{"compound": "zinc-blende SiC", "method": "SevenNet-l3i5 (machine-learned potential)", "cell volume per atom [Å3/atom]": 11, "observed": "volume = 10.35 Å³/atom (diffraction)"}
{"compound": "Mg2TeSe", "space_group": "P-4m2", "method": "PBEsol", "cell volume per atom [Å3/atom]": 30}
{"compound": "CdMnTe2", "space_group": "P-3m1", "method": "PET-OMat-S (machine-learned potential)", "cell volume per atom [Å3/atom]": 27}
{"compound": "TiNbAlC", "space_group": "P-6m2", "method": "PBE", "cell volume per atom [Å3/atom]": 14}
{"compound": "InGaO3", "space_group": "Cm", "method": "MACE-MPA-0+D3(BJ) (machine-learned potential)", "cell volume per atom [Å3/atom]": 12, "observed": "InGaO3 (P63/mmc): volume = 11.42 Å³/atom (diffraction)"}
{"compound": "ScAl3N4", "space_group": "Pm-3m", "method": "PBEsol", "cell volume per atom [Å3/atom]": 9}
{"compound": "Sc3PO7", "space_group": "R3m", "method": "LDA", "cell volume per atom [Å3/atom]": 13}
{"compound": "SnGeSi22", "space_group": "P1", "method": "PET-OMAD-S (machine-learned potential)", "cell volume per atom [Å3/atom]": 21}
{"compound": "3R-CaSi2", "space_group": "R-3m", "method": "SevenNet-0 (machine-learned potential)", "cell volume per atom [Å3/atom]": 23, "observed": "CaSi2 (P-3m1): volume = 22.25 Å³/atom (diffraction)"}
{"compound": "Mg3P2", "space_group": "Pn-3m", "method": "PBEsol", "cell volume per atom [Å3/atom]": 21, "observed": "volume = 20.75 Å³/atom (diffraction)"}